DFT results

crystal	space group	theory	result	observed
monoclinic ferric phosphate	-	r2SCAN+U	G-modulus 30.9 GPa; elastic modulus 78.9 GPa; Poisson ratio 0.28; density 3.01 g/cm3; K 46.9 GPa; universal anisotropy index (5G_V/G_R + K_V/K_R − 6) 2.1	density = 3.049 g/cm³ (γ, crystal structure); FePO4 (P3121): bulk modulus = 24.2 GPa (high-pressure neutron powder diffraction)
Na2Cu2Si4O11·2H2O	P-1	r2SCAN+U	Cu 3d orbital occupancy per atom 9.2; band center ε_3d − E_VBM of occupied Cu states -2.98 eV; H 1s orbital occupancy per atom 0.3; band center ε_1s − E_VBM of occupied H states -7.30 eV; Si 3p orbital occupancy per atom 0.9; band center ε_3p − E_VBM of occupied Si states -4.99 eV	-
monoclinic C5H7N9	Pc, no. 7	r2SCAN+rVV10	C 2p orbital occupancy per atom 2.4; band center ε_2p − E_VBM of occupied C states -5.48 eV; H 1s orbital occupancy per atom 0.5; band center ε_1s − E_VBM of occupied H states -7.16 eV; N 2p orbital occupancy per atom 3.6; band center ε_2p − E_VBM of occupied N states -3.92 eV	-
hexagonal AlZrMg14	P-6m2, no. 187	r2SCAN	magnetization M 0.02 μB per atom	-
Y4MgZn5	P4/mmm	r2SCAN	mean net atomic charge of Y from Bader analysis 1.46 e; mean net atomic charge of Mg from Bader analysis 1.49 e; mean net atomic charge of Zn from Bader analysis -1.47 e	-
hexagonal Bi3Zn3Zr10	P-62m, no. 189	r2SCAN	V_zz(Zn) 3.33 ×10²¹ V/m²; Zn-site field-gradient asymmetry parameter 0.48; Zn quadrupolar coupling constant C_Q (absolute value) 9.82 MHz; highest Zn NQR frequency 2.83 MHz; V_zz(Bi) 22.6 ×10²¹ V/m²; Bi-site field-gradient asymmetry parameter 0.69	-
Ac2UO6	Immm	r2SCAN shifted to the HSE06 gap	n_a(589 nm) 2.36; refractive index n_b at 589 nm 2.32; refractive index n in the crystallographic c direction at λ = 589 nm 2.34	-
K4Ba2SnP4	Cc	r2SCAN+rVV10	formation energy per atom -0.79 eV per atom	-
rhombohedral Mn4PbS8	R-3m, no. 166	r2SCAN	calculated fundamental gap including spin–orbit effects 0.00 eV	-
tetragonal MgScY2	P4/mmm, no. 123	r2SCAN	mean imaginary dielectric constant ε₂ due to interband transitions at wavelengths of 800 to 2500 nm 34	-
BaZr4(AsO4)6	R-3	r2SCAN	d_NN(As–O) 1.67 Å; d_NN(Zr–O) 2.03 Å; d_NN(Ba–O) 2.75 Å	-
SrTaTeO6	P-31c	r2SCAN	plasma frequency ω_p 1.49 eV; square root of the mean-square Fermi velocity 1.75 ×10⁵ m/s; ρ·λ 40.8 ×10⁻¹⁶ Ω m²; smallest principal plasma frequency 0.34 eV; largest principal plasma frequency 1.81 eV; resistivity–mean free path product along the best axis 27.9 ×10⁻¹⁶ Ω m²	-
orthorhombic Al4La2O9	Pbam, no. 55	r2SCAN	bulk-to-shear modulus ratio 1.81; v_l 6.98 km s⁻¹; transverse speed of sound 3.94 km s⁻¹; Debye velocity 4.38 km s⁻¹; Debye temperature (Θ_D) 568 K; lower limit of lattice thermal conductivity 1.6 W m⁻¹ K⁻¹	-
anhydrous carnotite (VUKO6)	-	r2SCAN	G-modulus 19.4 GPa; elastic modulus 49.4 GPa; Poisson ratio 0.27; density 4.92 g/cm3; K 25.0 GPa; universal anisotropy index (5G_V/G_R + K_V/K_R − 6) 3.6	-
tetragonal NaCsPo	P4/nmm, no. 129	r2SCAN+rVV10	m_e* 0.21 m₀	-
VMoO5	Cm	r2SCAN+U	m_e* 2.60 m₀	-
triclinic C10H4Br4N2	P-1, no. 2	r2SCAN+rVV10	average atomic basin volume of carbon from Bader analysis 9.6 Å3; average atomic basin volume of hydrogen from Bader analysis 6.4 Å3; average atomic basin volume of nitrogen from Bader analysis 16.5 Å3; average atomic basin volume of bromine from Bader analysis 34.0 Å3	-
cubic Mn2AgSe4	Fd-3m, no. 227	HSE06	calculated spin-resolved band gap (one channel) 1.92 eV	-
tetragonal Ba2Pd4GeBi3	P-4m2, no. 115	r2SCAN+rVV10	reflectance dip wavelength 480 nm; reflectance R(λ_dip) 25 %	-
cubic AuNi6Sc12	Im-3, no. 204	r2SCAN	atomic volume 18.8 Å3/atom	-
tetragonal Bi2Ni4Zr3Sb2	I-42m, no. 121	r2SCAN	Bi quadrupolar coupling constant C_Q (absolute value) 262 MHz; highest Bi NQR frequency 43.0 MHz; V_zz(Sb) 8.02 ×10²¹ V/m²; Sb-site field-gradient asymmetry parameter 0.41; Sb quadrupolar coupling constant C_Q (absolute value) 105 MHz; highest Sb NQR frequency 30.6 MHz	-
CuAu2Sn4	C2/m	r2SCAN	unscreened Drude plasma frequency ħω_p 6.61 eV; minimum unscreened ħω_p over polarizations 6.19 eV; lowest bulk plasmon energy 13.07 eV; Q_LSP (−ε′/ε″) at 633 nm 1.1; solar absorptance α_s (opaque) 23 %; daylight transmission at 10 nm thickness 18 %	-
hexagonal GaPtLa	P-6m2, no. 187	r2SCAN	unscreened Drude plasma frequency ħω_p 4.60 eV; minimum unscreened ħω_p over polarizations 4.32 eV; lowest bulk plasmon energy 12.23 eV; Q_LSP (−ε′/ε″) at 633 nm 0.69; solar absorptance α_s (opaque) 40 %; daylight transmission at 10 nm thickness 45 %	-
Ni5ZnAl2	I4/mmm	r2SCAN	formation energy per atom -0.40 eV per atom	-